Formula	Symmetry	System	Functional	Remark	Result	measured
Mg<sub>5</sub>Ag<sub>4</sub>Cu (101) surface	#123	12.6 Å film	GGA-PBEsol	doubtful	density of states within about 0.2 eV of the Fermi level 0.309 states/eV per atom	-
ζ-Cu<sub>10</sub>Sn<sub>3</sub>	#176	-	r²SCAN	-	energy of formation 0.0 eV per atom	-
CoAg	P-3m1	(10-10) surface, 4.7 Å film	GGA-PBEsol	doubtful: this method may have relaxed the cell to another structure than the given one	work function 4.8 eV	-
V5Cr3	P4/mmm	(110) surface, 10.2 Å film	HSE	-	density of states within about 0.2 eV of the Fermi level 0.638 states/eV per atom	-
ordered ZnS<sub>0.25</sub>Te<sub>0.75</sub>	#1	neutral Te vacancy (VTe) (site 2 of 3), 32-atom cell	HISS	-	calculated widest gap near the Fermi level 2.094 eV; calculated gap between filled and empty levels 2.094 eV	-
Nb<sub>2</sub>TaMo<sub>5</sub>W	#8	-	PET-OMat-S (machine-learned potential)	-	volume 17 Å³ per atom	-
RuNi	#156	Cu atom occupying a Ni lattice site (CuNi) (site 3 of 4), 6.25% Cu	r²SCAN	-	density of states within about 0.4 eV of the Fermi level 1.232 states/eV per atom	-
germanium selenide (GeSe)	#8	-	LC-ωPBE	-	calculated widest gap near the Fermi level 5.208 eV; calculated gap between filled and empty levels 5.208 eV	GeSe (Pnma): band gap 1.2 eV (optical)
Mg<sub>2</sub>CuNiGe<sub>2</sub>	-	(010)-oriented film, about 12 Å thick ({001} on the underlying tetragonal axes), with Cd for the outermost Mg	mBEEF	-	density of states within about 0.2 eV of the Fermi level 0.510 states/eV per atom	-
Ag<sub>5</sub>Al<sub>3</sub> (11-20) surface	#160	7.3 Å film	HISS	-	density of states within about 0.2 eV of the Fermi level 0.264 states/eV per atom	-
FrAu3Se2	P-3m1	Ag substituting for Au, 1 in 18	r²SCAN	-	substitution energy 0.0 eV	-
Ag7Al	P4/mmm	Ni substituting for Al, 1 in 4	r²SCAN	-	density of states within about 0.4 eV of the Fermi level 0.336 states/eV per atom	-
Mg<sub>2</sub>Y (001) surface	#141	20.6 Å film	r2SCAN+D3(BJ)-ATM+SOC	-	work function 3.0 eV	-
fcc platinum (311) surface	-	7.1 Å film	HSE12s	-	density of states within about 0.2 eV of the Fermi level 0.949 states/eV per atom	-
NbMo<sub>3</sub>S<sub>8</sub>	-	neutral Mo vacancy (VMo) (site 3 of 3) in a sheet, 36-atom cell	r²SCAN	-	height between the outermost atoms 3.167 Å; mean outward shift of the defect site's first shell of neighbours 0.084 Å; largest shift of a host atom 0.132 Å	-
RbAg<sub>3</sub>Se<sub>2</sub> (100) surface	#12	15.0 Å film	SCAN+rVV10	doubtful: it includes the strain energy of another functional's geometry	surface energy 0.6 J/m²	-